Simulation summary

PuSi (plutonium monosilicide) in #62 was studied in r2SCAN-L, where its magnetic moment equals 2.9 μB/atom. When it is measured, the saturation moment per atom is 0.165 μB (saturation magnetisation).

Within HSE06 hybrid DFT, C12H4Cl4Se2S4 in #2 is found to have a computed band gap of 0.2 eV.

Ga2AlN2As in #156 was studied in DFT (PBEsol), where its volume equals 14 Å³/atom.

In5GaAs4Sb2 in #25 was studied in DFT-LDA, where its volume equals 29 Å³/atom.

Within HSE06 hybrid DFT, LiAgB2S4 in #82 is found to have an electron effective mass of 0.42 m_e.

Within r2SCAN meta-GGA, RbK2P in Pm-3m is found to have a formation energy of -0.1 eV/atom.

Within PET-OMat-S (machine-learned potential), MgCuZn2Se4 in #121 is found to have a volume of 24 Å³/atom.

Within r2SCAN+D3(BJ), C2H7ClN4O4Te in #2 is found to have a formation energy of -0.2 eV/atom.

VMnAl2 in #123 (-1.5% (001) biaxial strain) was studied in DFT (PBEsol), where its strain normal to the (001) plane equals 2.812 %.

Within r2SCAN+rVV10, MgTiFe4 in F-43m (remark: doubtful) is found to have a lowest optical phonon at the zone centre (negative if imaginary) of 108.6 cm⁻¹.

Ru4CoNi3 in #44 (at a pressure of 5 GPa) was studied in BEEF-vdW, where its magnetic moment equals 0.1 μB/atom.

Within PET-OMat-S (machine-learned potential), MnBeSe2 in #122 (remark: not the ground state) is found to have an elastic constant C44 of 33.41 GPa, a Poisson's ratio (Hill average) of 0.318, a longitudinal speed of sound in a polycrystal of 4.686 km/s, a transverse speed of sound in a polycrystal of 2.419 km/s and an elastic Debye temperature of 291.6 K.

Within PET-OMAD-S (machine-learned potential), ordered Hg0.75Mg0.25S in #38 is found to have a formation energy of -0.5 eV/atom.

Sc5In3 in C2/m was studied in r2SCAN meta-GGA, where its density of states within about 0.4 eV of the Fermi level equals 0.922 states/eV per atom.

Within PET-OMat-S (machine-learned potential), Mg5ZnSe5Te in #143 is found to have a shear modulus (Hill average) of 16.83 GPa, a Young's modulus (Hill average) of 44.82 GPa, an elastic constant C11 of 68.90 GPa, an elastic constant C12 of 35.86 GPa, an elastic constant C13 of 29.25 GPa and an elastic constant C33 of 72.19 GPa.

V6PtAl in Pm-3 was studied in HSE06 hybrid DFT, where its density of states within about 0.2 eV of the Fermi level equals 0.502 states/eV per atom.